Simulation summary

1. Al5P4As (I-4m2), at 4 GPa: r²SCAN (remark: without LO-TO splitting) top zone-centre optical mode 499 cm^-1
2. Cu₂Na₂O₄Zr (C2/m, monoclinic): r²SCAN calculated density 4.684 g/cm3, avg. NN distance rNN 1.936 Å, a-axis lattice constant 11.67 Å, lattice parameter b 3.303 Å, c-axis length 8.350 Å, β angle of the conventional unit cell 133.7 degrees
3. titania-II (Pbcn, orthorhombic), +1.8% shear strain between [001] and [100]: HISS theoretical band gap Eg 4.95 eV; vs experiment: TiO2 (Pbcn): band gap = 3.18 eV (powder, nanostructure, valence-loss EELS and UV-VIS diffuse reflectance)
4. zinc germanate (Cmmm, orthorhombic), on the lattice of Zn2SnO4: r²SCAN minimum optical phonon frequency ω_min at the Γ point (imaginary modes negative) -105.0 cm^-1
5. Zn3Ga2Se6 (R3): SG4 mean atomic volume 23.3 Å^3/atom
6. HfN₃VZr (P3m1, trigonal), on the lattice of HfZrTiN3: GGA-PBEsol DOS within ~0.2 eV of EF 0.512 states/eV per atom, ħω_p (directional average) 5.693 eV, basal-plane Drude plasma energy ħω_p 5.678 eV, Drude plasma energy ħω_p along the c axis 5.721 eV, direction-averaged ρλ 8.428 10⁻¹⁶ Ω m², ρλ perpendicular to the c-axis 7.808 10⁻¹⁶ Ω m²
7. La₂O₆SrTi (R-3, rhombohedral): GW (G0W0 from PBE) theoretical minimum direct band gap 5.359 eV
8. Mo₃N₆TiZr₂ (P312, trigonal): PET-OMat-S (machine-learned potential) minimum optical phonon frequency ω_min at the Γ point (imaginary modes negative) 86.55 cm^-1
9. KYIn2Br6 (R3): GGA-PBEsol mean atomic volume 36.8 Å^3/atom
10. chalcopyrite magnesium silicon phosphide, +2.25% shear strain between [100] and [001]: MACE-MPA-0 (machine-learned potential) strain energy per atom 1.529 meV atom⁻¹, shearing stress (τ) 1.030 GPa
11. AlGaInN₃ (P3m1, trigonal): GGA-PBEsol (remark: doubtful) harmonic average of the effective mass of holes over crystal directions 0.386 mₑ
12. ZrNi4Zn (F-43m): HSE theoretical band gap Eg 0.00 eV
13. GePbN2O (Cm): GGA-PBEsol (remark: doubtful) low-frequency dielectric constant 13.6
14. KBrCl2 (R-3m), +4.5% shear strain between [1-100] and [0001]: vdW-DF2 strain energy per atom -0.214 meV atom⁻¹, shearing stress (τ) -0.053 GPa
15. Bi2Ti4O11 (C2/m), -1% uniaxial strain along [010]: r2SCAN+SOC theoretical minimum direct band gap 3.007 eV
16. GeMoO₈Y₂ (I-4, tetragonal): GGA-PBEsol (remark: doubtful) harmonic average of the effective mass of holes over crystal directions 2.896 mₑ
17. HfSeTe (P3m1, trigonal), at 4.5 GPa: rMS-RPBEl DOS within ~0.2 eV of EF 0.226 states/eV per atom, average vF 4.213 10⁵ m/s
18. PdPtSe₃Te₃Ti (R3, rhombohedral): rVV10 mean atomic volume 25.1 Å^3/atom
19. ordered Rb₀.₅K₁.₅N₂F (Cm, monoclinic), at 10 GPa: GGA-PBEsol minimum optical phonon frequency ω_min at the Γ point (imaginary modes negative) 80.41 cm^-1
20. AgMgSr₄ (P4/mmm, tetragonal): MACE-MPA-0 (machine-learned potential) mean atomic volume 40.8 Å^3/atom
21. Au₂BaSe₄Si (I222, orthorhombic): r²SCAN harmonic average of the effective mass of holes over crystal directions 0.466 mₑ
22. As₄Ga₂SiZn (I-42m, tetragonal): HISS mean atomic volume 21.9 Å^3/atom
23. CGe₈Si₃ (P3m1, trigonal): DFT-LDA theoretical band gap Eg 0.00 eV
24. Al₃Co₂Ni (P4/mmm, tetragonal): GGA-PBEsol mean atomic volume 11.4 Å^3/atom
25. glaserite-type K₃O₈ScV₂: r2SCAN+SOC mean atomic volume 15.2 Å^3/atom; vs experiment: volume = 15.36 Å³/atom (293 K, diffraction)
26. M-yttrium tantalate: MACE-MPA-0 (machine-learned potential) minimum optical phonon frequency ω_min at the Γ point (imaginary modes negative) 105.3 cm^-1
27. AuPd₂Zn₃ (P4/mmm, tetragonal), at 10 GPa: AM05 mean atomic volume 13.4 Å^3/atom
28. CoMn₂Ni (P4/mmm, tetragonal), on the lattice of CoPt2Ni: GGA-PBEsol net magnetic moment μ 2.17 μB/atom
29. AlB₄Mg (Immm, orthorhombic): PBEsol+D3 DOS within ~0.2 eV of EF 0.131 states/eV per atom
30. RuPb2 (I4/mcm), at 3 GPa: r2SCAN+SOC DOS within ~0.2 eV of EF 0.794 states/eV per atom
31. LiCuGa2S4 (I-4): r²SCAN frequency of the highest optical mode at Γ in the computed cell 407.2 cm^-1
32. Cr3Ge (Pm-3n), -1% biaxial strain in the (001) plane: HSE DOS within ~0.2 eV of EF 0.531 states/eV per atom, strain energy per atom 4.395 meV atom⁻¹, average in-plane stress (tensile positive) -6.149 GPa